DFT results

* Ta6PdNi6Ga16 intermetallic in Fm-3m: PBE mean atomic volume 14.7 Å^3/atom
* tungsten zirconium titanium silicide WZr2TiSi4 in Pm: SevenNet-0 (machine-learned potential) mean atomic volume 16.1 Å^3/atom
* HfZr3N4 in P-6m2: PBE mean atomic volume 12.0 Å^3/atom
* AgCo3 in Pm-3m: PBE mean atomic volume 12.6 Å^3/atom
* Sn in I4/mmm: PBEsol mean atomic volume 37.5 Å^3/atom; vs expt.: Sn (I41/amd): volume 27.06 Å³/atom (298 K, diffraction)
* Se in Pm-3m: r2SCAN+D3(BJ) mean atomic volume 21.8 Å^3/atom; vs expt.: Se (P21/c): volume 30.13 Å³/atom (diffraction)
* palladium nickel silicide PdNiSi2 in P21/m: PBE mean atomic volume 13.7 Å^3/atom
* TaTiMo2 intermetallic in P2/m: PET-MAD-S 1.6 (machine-learned potential) mean atomic volume 16.4 Å^3/atom